CAM-B3LYP predicts that Cl₆HfRb₂ [P3̄m1] has a theoretical minimum direct band gap of 8.529 eV. HSE06 predicts that ordered PbSnSe₀.₅Te₁.₅ [R3m] (under biaxial strain of -0.5% in the (0001) plane) has a theoretical minimum direct band gap of 0.668 eV, a ΔE vs. the undeformed cell of 0.334 meV per atom and a mean biaxial stress (tension positive) of -0.337 GPa. r2SCAN predicts that Be₂CdS₅Zn₂ [R3m] (pressure: 8 GPa) has a theoretical minimum direct band gap of 2.778 eV. HISS predicts that ordered Mg₀.₅Cd₀.₂₅Zn₀.₂₅O [Cm] has a theoretical minimum direct band gap of 3.825 eV. r²SCANh gives titanite-type CaSi2O5 [C2/c] a theoretical minimum direct band gap of 6.997 eV. PBEsol predicts that AgBiOTe [P4/nmm] (+1.5% shear deformation between [001] and [110]) (remark: doubtful: the gap is so narrow that the bands may be crossed or inverted) has a theoretical minimum direct band gap of 0.419 eV. LDA gives Cs2La2ZnCdSe6 [Amm2] (on the lattice of Cs2La2ZnCdTe6) a theoretical minimum direct band gap of 1.723 eV. rSCAN gives BeO [P4₂/mnm] a theoretical minimum direct band gap of 8.148 eV. In experiments on BeO (wurtzite, P63mc), the band gap is 10.6 eV.